Simulation summary

Calculations on ordered CsPbI0.75Cl2.25 (space group Pm, no. 6) (+3% equibiaxial strain in (100)) with r²SCAN yield a volume per atom of 38 Å3/atom. Calculations on Ag (space group Im-3m) (+2.4% uniaxial strain along [001]) with OFR2 yield a volume per atom of 17 Å3/atom. In the lab, unstrained Ag (Fm-3m) shows a volume of 16.87 Å³/atom (diffraction). With SOGGA, we obtain for silver antimony ditelluride (AgSbTe2) (space group Amm2, no. 38) a volume per atom of 26 Å3/atom. Experiment gives AgSbTe2 (P4/mmm) a volume of 27.91 Å³/atom (293 K, diffraction). Calculations on RbAgF3 (space group I4/mcm, no. 140) with SevenNet-0 (machine-learned potential) yield a volume per atom of 17 Å3/atom. In the lab, RbAgF3 (I4/mcm) shows a volume of 16.94 Å³/atom (diffraction). Calculations on Zn2Ge2As3P (space group C2) with GGA-PBEsol yield a volume per atom of 22 Å3/atom. Calculations on AgAlHBr3 (space group P1) with GGA-PBEsol yield a volume per atom of 28 Å3/atom. With SevenNet-0 (machine-learned potential), we obtain for Zr6FeBi2 (space group P-62m, no. 189) a volume per atom of 22 Å3/atom. With GGA-PBEsol, we obtain for La3VSb5 (space group P63/mcm) a volume per atom of 26 Å3/atom. With SevenNet-l3i5 (machine-learned potential), we obtain for Eu2H3F (space group P-3m1) a volume per atom of 13 Å3/atom. With GGA-PBEsol, we obtain for ordered V2Al0.5Ga0.5 (space group Cmmm, no. 65) a volume per atom of 14 Å3/atom. With r2SCAN+D3(BJ), we obtain for SnWS3Se (space group C2/m, no. 12) a volume per atom of 22 Å3/atom. Calculations on PdAgCuS4 (space group Imma, no. 74) (under an applied pressure of 1.5 GPa) with PET-MAD-S 1.6 (machine-learned potential) yield a volume per atom of 18 Å3/atom. Calculations on trilithium tantalate (Li3TaO4) (space group Pmn21, no. 31) (under an applied pressure of 7.5 GPa) with HSE yield a volume per atom of 10 Å3/atom. As measured, Li3TaO4 (C2/c) at ambient pressure has a volume of 9.43 Å³/atom (293 K, diffraction). Calculations on Ce2Pd4CuGa3 (space group P-4m2, no. 115) with r²SCAN (remark: doubtful) yield a volume per atom of 19 Å3/atom. With GGA-PBEsol, we obtain for Y2Pt4ZnIn3 (space group P-4m2) a volume per atom of 20 Å3/atom. With r2SCAN+rVV10, we obtain for Ni5AuIn9 (space group P31m, no. 157) a volume per atom of 18 Å3/atom. Calculations on Hf5PbSe8 (space group C2/m, no. 12) (-1% equibiaxial strain in (100)) with r2SCAN+rVV10 yield a volume per atom of 23 Å3/atom. With rVV10, we obtain for Na2PbSiSe4 (space group I-42m, no. 121) a volume per atom of 27 Å3/atom. Calculations on ZrTeS2 (space group Pm, no. 6) with rev-vdW-DF2 yield a volume per atom of 24 Å3/atom. Calculations on Li6PO5I (space group F-43m, no. 216) with HSE yield a volume per atom of 11 Å3/atom. Calculations on Zn2SbV3O8 (space group R-3m, no. 166) with r²SCAN (remark: not the ground state) yield a volume per atom of 11 Å3/atom. Calculations on RhCo3Ag2 (space group Amm2, no. 38) with PET-OMat-S (machine-learned potential) yield a volume per atom of 14 Å3/atom. With PET-MAD-S 1.6+D3(BJ) (machine-learned potential), we obtain for MgSn2O3 (space group C2/m, no. 12) (-3% equibiaxial strain in (001)) a volume per atom of 16 Å3/atom. Calculations on MgV2P2O10 (space group C2/m, no. 12) (+2% [010] uniaxial strain) with r²SCAN yield a volume per atom of 12 Å3/atom. Calculations on Zr3TiS8 (space group R-3m) with r2SCAN+D3(BJ) yield a volume per atom of 22 Å3/atom. Calculations on weberite-type Gd3NbO7 (space group C2221, no. 20) (under an applied pressure of 15 GPa) with GGA-PBEsol yield a volume per atom of 12 Å3/atom. Calculations on body-centered cubic tantalum metal with r2SCAN+rVV10 yield a volume per atom of 18 Å3/atom. Experiment gives it a volume of 18.06 Å³/atom (diffraction). Calculations on ScFeC2 (space group Amm2, no. 38) with GGA-PBEsol yield a volume per atom of 10 Å3/atom. Calculations on Fe7Pd (space group Pmmm, no. 47) with rVV10 yield a volume per atom of 12 Å3/atom. Calculations on CrGeAl2 (space group I4/mmm, no. 139) (under an applied pressure of 20 GPa) with WC yield a volume per atom of 13 Å3/atom. With rev-vdW-DF2, we obtain for ordered GaI0.5Br0.5 (space group C2/m, no. 12) (-1.6% equibiaxial strain in (001)) a volume per atom of 34 Å3/atom. With PET-OMat-S (machine-learned potential), we obtain for In2Ga3Al2Sb7 (space group R3m, no. 160) a volume per atom of 32 Å3/atom.